Computed values

- In4P3Bi [P-43m], on the lattice of In4As3Bi: DFT (PBEsol) (remark: without LO-TO splitting) highest-frequency Γ mode without LO–TO splitting 256 cm^-1
- InBrCl2 [P1]: HSE06+D3 (remark: without LO-TO splitting) highest-frequency Γ mode without LO–TO splitting 276 cm^-1
- MgGe₂ [No. 166]: DFT (PBEsol) (remark: without LO-TO splitting) highest-frequency Γ mode without LO–TO splitting 248 cm^-1
- AuCuIn₂Se₄ [No. 82]: BEEF-vdW (remark: without LO-TO splitting) highest-frequency Γ mode without LO–TO splitting 193 cm^-1
- BaSrCa₂O₂Se₂ [No. 156]: r2SCAN+D3(BJ) (remark: without LO-TO splitting) highest-frequency Γ mode without LO–TO splitting 560 cm^-1
- InAlTe₃ [No. 36]: rVV10 (remark: without LO-TO splitting) highest-frequency Γ mode without LO–TO splitting 319 cm^-1
- NiCu₃In₂ [No. 164], (101̄0) plane strained biaxially by +1.2%: DFT (PBEsol) (remark: without LO-TO splitting) highest-frequency Γ mode without LO–TO splitting 200 cm^-1
- Sr2InTaO6 [Fm-3m], on the lattice of Sr2FeTaO6: DFT (r2SCAN) (remark: without LO-TO splitting) highest-frequency Γ mode without LO–TO splitting 984 cm^-1
- PdAuPtSn2 [P3m1], on the lattice of PdAuNiSn2: DFT (PBEsol) (remark: without LO-TO splitting) highest-frequency Γ mode without LO–TO splitting 228 cm^-1
- Zr3GeO8 [Pmmm]: DFT (r2SCAN) (remark: without LO-TO splitting) highest-frequency Γ mode without LO–TO splitting 839 cm^-1
- LiAlSn₂O₆ [No. 146]: SevenNet-0+D3(BJ) (machine-learned potential) (remark: without LO-TO splitting) highest-frequency Γ mode without LO–TO splitting 679 cm^-1
- BaSrCa₂Sn₂ [No. 31]: hybrid DFT (HSE06) (remark: without LO-TO splitting) highest-frequency Γ mode without LO–TO splitting 179 cm^-1
- GeSi₃ [No. 164]: DFT-LDA (remark: without LO-TO splitting) highest-frequency Γ mode without LO–TO splitting 501 cm^-1 [measured: Si0.75Ge0.25 (diamond-type random alloy, Fd-3m): highest zone-centre phonon 502 cm⁻¹ (film, 300 K, Raman scattering)]
- Ta₂AgCl₁₂ [No. 2]: r2SCAN+D3(BJ) (remark: without LO-TO splitting) highest-frequency Γ mode without LO–TO splitting 409 cm^-1
- CaRhGa [No. 129]: MACE-MPA-0 (machine-learned potential) (remark: without LO-TO splitting) highest-frequency Γ mode without LO–TO splitting 212 cm^-1
- Ti₂AgAl₃ [No. 65]: HISS (remark: without LO-TO splitting) highest-frequency Γ mode without LO–TO splitting 350 cm^-1